1. wurtzite Si₀.₅Ge₀.₅ (P6₃mc), (0001)-plane biaxial strain: -2.4%: GGA-PBEsol (remark: doubtful: the gap is so narrow that the bands may be inverted) CBM effective mass 0.25 m_e
2. delafossite silver indium oxide (R3̄m), (0001)-plane biaxial strain: +3.6%: GGA-PBEsol (remark: doubtful: the gap is so narrow that the bands may be inverted) CBM effective mass 0.30 m_e
3. cubic boron antimonide: MS2 CBM effective mass 0.32 m_e
4. MgZnSe2 (P3m1), -1% biaxial strain in the (0001) plane: GGA-PBE CBM effective mass 0.14 m_e
5. cristobalite-type boron orthophosphate, (001)-plane biaxial strain: +1.5%: optB86b-vdW CBM effective mass 0.58 m_e
6. ScAgO2 (P63/mmc): GGA-PBEsol CBM effective mass 0.58 m_e
7. rocksalt strontium monosulfide: PBE+D3 CBM effective mass 0.42 m_e
8. rocksalt calcium monosulfide, under uniaxial strain of +1% in the [001] direction: PBEsol+D3 (remark: doubtful) CBM effective mass 0.38 m_e
9. RbLuS2 (R-3m), on the lattice of KLuS2: r²SCAN CBM effective mass 0.48 m_e
10. zincblende cadmium(II) telluride: r²SCAN CBM effective mass 0.09 m_e [experiment: electron mass 0.11 m_e (zincblende, 300 K)]
11. Al2PAs (P-4m2), -1% biaxial strain in the (001) plane: GGA-PBE CBM effective mass 0.30 m_e
12. zinc-blende GaP (F-43m), at 8 GPa: MS2 CBM effective mass 0.32 m_e [experiment: GaP (F-43m): electron mass 0.25 m_e (n-type, cyclotron mass, B along [100], pulsed-field cyclotron resonance)]
13. Y₂InN₃ (P3̄m1): GGA-PBEsol CBM effective mass 0.42 m_e
14. alpha-anhydrous beryllium sulfate: GGA-PBEsol CBM effective mass 0.61 m_e
15. zinc monoxide (F4̄3m), under uniaxial strain of +1.2% in the [110] direction: PBE+D3(BJ) CBM effective mass 0.12 m_e [experiment: unstrained ZnO (P63mc): electron mass 0.24 mₑ]
16. cubic boron monoarsenide (F4̄3m), (111)-plane biaxial strain: -0.8%: GGA-PBEsol CBM effective mass 0.29 m_e
17. cuprite red copper oxide, (001)-plane biaxial strain: -0.5%: GGA-PBEsol CBM effective mass 0.94 m_e [experiment: unstrained Cu2O (cuprite, Pn-3m): electron mass 0.99 m_e (polaron mass, before polaron correction)]
18. zincblende aluminium arsenide, (111)-plane biaxial strain: +0.8%: GGA-PBEsol CBM effective mass 0.32 m_e [experiment: unstrained AlAs (F-43m): electron mass 0.34 m_e (300 K, density-of-states, per valley)]
19. Ca2PI (R-3m): GGA-PBEsol (remark: doubtful) CBM effective mass 0.43 m_e
20. chalcopyrite-type LiPN₂, under an applied pressure of 15 GPa: r²SCAN CBM effective mass 0.42 m_e
21. β-trilithium antimonide, (001)-plane biaxial strain: +0.8%: GGA-PBEsol CBM effective mass 0.37 m_e
22. SbCuS₂ (P3m1): GGA-PBEsol CBM effective mass 0.22 m_e
23. titanium orthosilicate (I4̄), same cell size and shape as GeSiO₄: LAK (remark: doubtful) CBM effective mass 4.29 m_e
24. ordered In₀.₅Al₀.₅P (P3m1), +1.6% biaxial strain in (0001), no Poisson relaxation: GGA-PBEsol CBM effective mass 0.19 m_e